Computed values

Within LDA, InAlN2 (R-3m) (+0.8% biaxial strain in the (11-20) plane) is found to have a mean atomic volume of 10.4 Å^3/atom. orthorhombic CuPt₂W (Pmmm) was studied in PBEsol, where its mean atomic volume equals 14.2 Å^3/atom. Within PBEsol, rhombohedral ReZnO₃ (R-3) is found to have a mean atomic volume of 10.3 Å^3/atom. orthorhombic Mg₂PN₃ (Cmc2₁) (ε_[001] = -0.5%, uniaxial) was studied in BLYP, where its mean atomic volume equals 11.2 Å^3/atom. Experiment gives unstrained Mg2PN3 (Cmc21) a volume of 10.87 Å³/atom (diffraction). monoclinic PtPdSr₂H₈ (C2/m) was studied in optB88-vdW, where its mean atomic volume equals 12.4 Å^3/atom. TiV3C4 (Pmm2) was studied in LDA, where its mean atomic volume equals 11.3 Å^3/atom. Within r2SCAN, tetragonal Be₄CsP₃ (P4/mmm) (ε_[100] = -1%, uniaxial) is found to have a mean atomic volume of 17.0 Å^3/atom. Within BLYP, TiCoPtGa (I-4m2) (at 8 GPa) is found to have a mean atomic volume of 13.9 Å^3/atom.